PBEsol+D3(BJ) predicts that OSe5Zn6 (Pm, no. 6) (remark: doubtful: it includes the strain energy of another functional's geometry) has an E_f of -0.65 eV atom⁻¹.
HSE gives Na2SrGeCl6 (R3) a calculated Eg of 5.11 eV.
GW (G0W0@HSE06) predicts that VInF3 (Pm-3m) (-3% biaxial strain in the (111) plane, other dimensions held) has a calculated Eg of 2.86 eV.
HSEsol gives Pt2Si (I4/mmm) an average DOS within approximately ±0.2 eV of the Fermi level of 0.203 states/eV per atom and a mean Fermi velocity ⟨vF⟩ of 12.64 10⁵ m/s.
SCAN+rVV10 predicts that Hf2SeTe5Zr (P3m1, no. 156) has a calculated Eg of 0.00 eV.
optPBE-vdW gives Cu2Pd (Fd-3m, no. 227) a cell volume per atom of 13.3 A^3/atom.
GGA-PBEsol gives YIr3B2 (P6/mmm) an average DOS within approximately ±0.2 eV of the Fermi level of 0.331 states/eV per atom.
GGA-PBEsol gives Ag2CsH5K2 (C2/m, no. 12) (with the lattice vectors of CsK2Na2H5) (remark: without LO-TO splitting) a highest Γ-point phonon frequency of 1390 cm⁻¹.
HSE gives ordered Mg0.5Hg0.5SnAs1.5P0.5 (P1, no. 1) (+2.25% biaxial strain parallel to (001)) a cell volume per atom of 27.7 A^3/atom.
PET-OMAD-S+D3(BJ) (machine-learned potential) gives AsTe2 (C2/m, no. 12) a cell volume per atom of 26.9 A^3/atom.
SevenNet-l3i5+D3(BJ) (machine-learned potential) predicts that Bi2Mg2Sr (I4/mmm, no. 139) (-2% biaxial strain parallel to (001)) has a lowest zone-center optical phonon frequency (negative if imaginary) of 35.10 cm⁻¹.
AM05 predicts that ZrCoBi (F-43m) (-1% uniaxial strain along [110]) has an E_strained − E_unstrained of 1.006 meV atom⁻¹ and a uniaxial stress (tension positive) of -1.642 GPa.
r²SCAN+rVV10 predicts that ZrSe3 (P21/m) (+1% uniaxial strain along [010]) has a calculated Eg of 0.68 eV. As measured, unstrained ZrSe3 (ZrSe3 type, P21/m) has an optical gap of 1.25 eV.
GGA-PBEsol gives CdMg4S2Te3 (Cm) a static dielectric constant of 8.5.
r²SCAN gives layered lithium niobite (uniaxial [11-20] strain of -3%, laterally clamped) a static dielectric constant of 13.9.
r²SCAN gives baddeleyite-type titanium dioxide (P21/c, no. 14) (+4.5% shear deformation between [100] and [010]) a static dielectric constant of 26.5. As measured, unstrained TiO2 (phase not stated) has a static permittivity of 100 (same at 1 MHz).
r²SCAN gives Ag2Ba3Mg (P4/mmm, no. 123) an average DOS within approximately ±0.2 eV of the Fermi level of 0.972 states/eV per atom, an intraband plasma frequency ωp (isotropic average) of 3.591 eV, a ħω_p,ab of 3.556 eV, an unscreened plasma frequency along c of 3.659 eV, a direction-averaged ρλ of 19.51 10⁻¹⁶ Ω m² and a product of resistivity and electron mean free path in the ab plane of 19.10 10⁻¹⁶ Ω m².
HSE06+BSE gives Ca2LaO6Ta (R-3, no. 148) (+1.6% biaxial strain in (0001), no Poisson relaxation) (remark: doubtful) a lowest direct exciton binding energy of 0.785 eV, an energy of the first bright exciton of 4.548 eV and an index of refraction at 589 nm (excitons included) of 2.152.
PET-MAD-S 1.6+D3(BJ) (machine-learned potential) gives Cu2GeMgSeTe3 (Cm, no. 8) a cell volume per atom of 26.4 A^3/atom.
HSE predicts that Mg2O4Pd (Cmmm, no. 65) has a cell volume per atom of 10.8 A^3/atom.
r²SCAN+SOC predicts that ordered CdSe0.75Te0.25 (R3m, no. 160) has a cell volume per atom of 30.4 A^3/atom.
GGA-PBEsol predicts that AsRhSe (P213, no. 198) (at 10 GPa) has a static dielectric constant of 24.7.
r²SCAN+D3(BJ)-ATM predicts that magnesium orthosilicate (P-3m1, no. 164) (+3% biaxial strain parallel to (0001)) (remark: without LO-TO splitting) has a highest Γ-point phonon frequency of 980 cm⁻¹. When unstrained Mg2SiO4 (Fd-3m) is measured, the highest zone-centre phonon is 834 cm⁻¹ (Raman).
Stillinger-Weber (force field) gives ordered HgS0.2Se0.6Te0.2 (Imm2, no. 44) a G_Hill of 17.76 GPa, an aggregate Young's modulus Y (VRH) of 47.76 GPa, a Poisson's ratio from the Hill-averaged bulk and shear moduli of 0.345, a polycrystalline longitudinal elastic wave velocity vl of 3.034 km s⁻¹, a transverse acoustic velocity vT in polycrystalline form of 1.476 km s⁻¹ and an elastic Debye temperature θD of 161.6 K.
DFT-LDA predicts that GaTa (Cmmm, no. 65) has a mean Fermi velocity ⟨vF⟩ of 5.817 10⁵ m/s.
r²SCAN gives ordered NaSn0.5Ge0.5Cl3 (R3, no. 146) a cell volume per atom of 30.2 A^3/atom.
GGA-PBEsol gives BCTi2 (Amm2, no. 38) an average DOS within approximately ±0.2 eV of the Fermi level of 0.377 states/eV per atom, a mean Fermi velocity ⟨vF⟩ of 4.152 10⁵ m/s, a G_Hill of 214.7 GPa, an aggregate Young's modulus Y (VRH) of 500.9 GPa, a Poisson's ratio from the Hill-averaged bulk and shear moduli of 0.167 and a polycrystalline longitudinal elastic wave velocity vl of 10.25 km s⁻¹.
GGA-PBEsol predicts that Ni5Pt (P-6m2, no. 187) (+1.5% biaxial strain parallel to (0001)) has a lowest zone-center optical phonon frequency (negative if imaginary) of 56.70 cm⁻¹.
TASK predicts that CoGa2Se4 (I-42m) (+1.5% biaxial strain in the (001) plane) has a net magnetic moment μ of 0.00 μB/atom.
r²SCAN predicts that ordered In0.75Ga0.25N (Cm, no. 8) has an average distance from In to its 4 nearest neighbors of 2.152 angstrom and an average distance from Ga to its 4 nearest neighbors of 2.007 angstrom.
BEEF-vdW predicts that GaMgN (P4/nmm, no. 129) has an average DOS within approximately ±0.4 eV of the Fermi level of 0.080 states/eV per atom.
PET-MAD-S 1.6+D3(BJ) (machine-learned potential) gives ordered InSe0.75S0.25 (R3m, no. 160) (at 1.5 GPa) a cell volume per atom of 27.2 A^3/atom.